## Nb5N4 (niobium nitride) in I4/m
linear response in r²SCAN results
electron-phonon coupling constant λ: 1.61

## Fe-Co compound Fe3Co in P4/mmm, (211)-oriented surface
r2SCAN meta-GGA results
surface energy γ: 2.8 J/m²

## CdAlSbTe in R3m
r2SCAN meta-GGA results
ion-clamped dielectric constant: 9.05
wavenumber of the lowest optical phonon at the Γ point: 40 1/cm
highest optical phonon frequency for q → 0 including the nonanalytic term: 316 1/cm

## tetragonal perovskite TiSnO3 in P4mm
HSE06 hybrid DFT results
theoretical minimum vertical gap between the valence and conduction bands: 3.34 eV
theoretical electronic band gap Eg with SOC included: 2.32 eV
ρ: 5.28 g/cm³
formation energy ΔEcp relative to the most competing phases: 106 meV per atom
measured: TiSnO3 (R-3): band gap = 1.82 eV (powder, diffuse reflectance)

## Ta-Mn-Pd compound TaMn2Pd9 in P4/mmm
Meep, on r²SCAN results
wire-grid extinction ratio (ER) at λ = 365 nm: 33.1 dB
wire grid polarizer transmission (365 nm): 68 %

## Y4TeSe3 in P63/mmc
r2SCAN meta-GGA results
signed spin polarisation of the current (majority +, minority −): 0.00 %
smallest principal value of the plasma frequency tensor: 1.93 eV
ħω_p (largest principal component): 2.95 eV
ρ0λ: 32.0 10⁻¹⁶ Ω m²
ρλ figure of merit along the optimum axis: 26.9 10⁻¹⁶ Ω m²
ρλ along the worst axis: 50.9 10⁻¹⁶ Ω m²

## Ca3MgSe4 (calcium magnesium selenide) in P4/mmm, (001)-oriented surface
r²SCAN+rVV10 results
surface energy γ: 0.5 J/m²

## Na3AlP2 (sodium aluminum phosphide) in Ibam
r2SCAN meta-GGA results
absorption length at 30.4 nm (TDDFT): 79.8 nm
absorption length at 58.4 nm (TDDFT): 81.8 nm
reflectivity at 30.4 nm (TDDFT): 0.04 %
reflectivity at 58.4 nm (TDDFT): 1.2 %

## ZnIn2SnSb4 (zinc indium tin antimonide) in I-42m
r²SCAN+rVV10 results
compression modulus: 48 GPa

## Ag2GaAlO4 in P-3m1
Boltzmann equation in r²SCAN results
coherence fraction κC/(κP + κC) at 300 K from r2SCAN BTE calculations: 0.96 %
lattice thermal conductivity anisotropy κ_max/κ_min at 300 K (r2SCAN): 1.07
lattice thermal conductivity along the least conductive direction at 300 K (r2SCAN): 26.3 W/m-K
mean phonon Γ/ω (r2SCAN, 300 K): 1.1 %
orientation-averaged phonon thermal conductivity at 300 K from r²SCAN Boltzmann transport calculations: 27.59 W/m-K

## ordered In0.75Al0.25Bi in P-43m, temperature: 300
Boltzmann equation in PET-MAD, on a structure that the potential relaxed and DFT didn't results
average phonon thermal conductivity at 300 K from Boltzmann transport with an ML potential: 10.37 W/m-K
κph at 300 K along the most thermally conductive direction, from the BTE using a machine learning potential (MLP): 10.37 W/m-K
lattice thermal conductivity along the least conductive direction at 300 K (BTE, machine-learned potential): 10.37 W/m-K
max-to-min anisotropy ratio of the phonon thermal conductivity at 300 K from BTE calculations with a machine-learned force field: 1.00
average isotopically pure lattice thermal conductivity at 300 K (BTE, machine-learning potential): 10.38 W/m-K
mean relative phonon linewidth at 300 K (BTE, machine-learning potential): 0.79 %

## CrO(PO4) in P4/n
HSE06, on the structure from r²SCAN+rVV10, of the electrons alone, at long wavelengths results
n (HSE06): 1.988
optical birefringence from the HSE06 hybrid functional: 0.159

## Ba2BiSb2 (barium bismuth antimonide) in Immm
Meep, on r²SCAN+rVV10 results
wire-grid extinction ratio (ER) at λ = 365 nm: 26.2 dB
wire grid polarizer transmission (365 nm): 65 %

## trichromium silicide (Cr3Si) in Pm-3n
r2SCAN meta-GGA results
chroma √(a*² + b*²): 0.0
CIE 1976 lightness (L*): 83
color coordinate a*: 0.00
b*: 0.0
smallest principal plasma frequency ħω_p: 4.16 eV
ωp,mid/ωp,max (principal values): 0.97

## Mg2Al2Se4S in P-3m1
an optimally tuned hybrid with spin-orbit coupling results
theoretical VBM–CBM gap: 3.0 eV

## ordered GaSb0.5P0.5 in P-4m2
HSEsol results
theoretical VBM–CBM gap: 0.8 eV

## Fe8Co2Ga in R3m
phonons alone in PBEsol, with the spins held in order, at 300 K results
electron-phonon resistivity ρe-ph at T = 300 K: 16.32 μΩ-cm
electron mean free path due to electron-phonon scattering at 300 K: 16.5 nm

## ZrMoN (zirconium molybdenum nitride) in P4/nmm
r2SCAN meta-GGA results
mean imaginary relative permittivity ε″ due to interband transitions in the 800–2500 nm range: 17.2
⟨σ_abs⟩/V over the 700–1350 nm band for a small sphere in H₂O: 6.8 μm² per μm³
⟨σ_abs⟩/V over the 400–700 nm band for a small sphere in H₂O: 10.9 μm² per μm³

## Mn-Fe-Ga compound Mn5Fe5Ga2 in C2/m
r2SCAN meta-GGA results
compression modulus: 118 GPa

## RbPbAsO4 in Pnma
r²SCAN+rVV10 results
volume: 17 Å³/atom

## Li-Mg-Ga compound LiMg3Ga3 in C2/m, (001)-oriented surface
r2SCAN meta-GGA results
work function Φ: 3.7 eV

## Al5Sb3Te3 (010) surface in Cm
r2SCAN meta-GGA results
surface energy γ: 0.5 J/m²

## ZrTi2O (zirconium titanium oxide) in Cc
r2SCAN meta-GGA results
total magnetic moment per atom: 0.0 μB per atom

## CdRuO4 (cadmium ruthenium oxide) in P-1
r2SCAN meta-GGA results
total magnetic moment per atom: 0.0 μB per atom